Computed values

orthorhombic LaZn2GaGe in Imm2 was studied in r2SCAN+SOC, where its volume equals 19.6 Å³/atom.
Within PET-OMAD-S (machine-learned potential), monoclinic Y6Cu6InGe2 in C2/m is found to have a volume of 19.4 Å³/atom.
Within PBEsol, orthorhombic La3Bi2Te in Immm is found to have a volume of 34.4 Å³/atom.
cubic W4Ta3Mo9 in Pm-3m was studied in r²SCAN, where its volume equals 16.1 Å³/atom.
tetragonal MgCd2Hg2Se5 in I-4m2 was studied in MACE-MPA-0 (machine-learned potential), where its volume equals 30.0 Å³/atom.
Within LDA, orthorhombic Ti3Ru in Immm is found to have a volume of 14.7 Å³/atom.
AuSnInSe3 in Cmcm was studied in r2SCAN+D3(BJ)-ATM, where its volume equals 25.3 Å³/atom.
tetragonal BaAl2Po4 in I422 was studied in PET-MAD-S 1.6 (machine-learned potential), where its volume equals 38.7 Å³/atom.
Within rev-vdW-DF2, Zr4O4TeS3 in Cm is found to have a volume of 17.1 Å³/atom.
Within r²SCAN, monoclinic Fe2Se2S in C2 is found to have a volume of 15.3 Å³/atom.
Within r2SCAN+D3(BJ), HfP2O6F2 in P-3m1 is found to have a volume of 13.5 Å³/atom.
W2Pt3Pd in Pmm2 was studied in r²SCAN, where its volume equals 15.1 Å³/atom.
Within PBEsol, monoclinic CdZn2Se3 in Cc is found to have a volume of 24.1 Å³/atom.
Within HSE06, Y2Sc8AlGaN12 in Cm is found to have a volume of 11.4 Å³/atom.
Within r2SCAN+SOC, Hf2In5 in P4/mbm is found to have a volume of 23.2 Å³/atom.
hexagonal Pt3In in P6_3/mmc was studied in r2SCAN+rVV10, where its volume equals 16.1 Å³/atom. Measurements on Pt3In (Pm-3m) find a volume of 15.86 Å³/atom (diffraction).
Within SevenNet-0 (machine-learned potential), Pb5S2SeTe2 in Imm2 is found to have a volume of 31.0 Å³/atom.
Within r²SCAN, Sr2WO5 in C2 is found to have a volume of 17.4 Å³/atom.
Within PET-OMat-S (machine-learned potential), SrY2Te4 in Cmcm is found to have a volume of 35.0 Å³/atom.
Within EAM (force field), rhombohedral Co2Pd2Ni3 in R3m is found to have a volume of 12.3 Å³/atom.
Lu3Au5 in P-62m was studied in OFR2, where its volume equals 20.5 Å³/atom.
FeIr2Rh in I-4m2 was studied in PET-OMat-S (machine-learned potential), where its volume equals 13.4 Å³/atom.
Within SevenNet-l3i5 (machine-learned potential), tetragonal PuSF in P4/nmm is found to have a volume of 19.3 Å³/atom.
Within r2SCAN+D3(BJ), GeSbSe in C2/m is found to have a volume of 28.3 Å³/atom.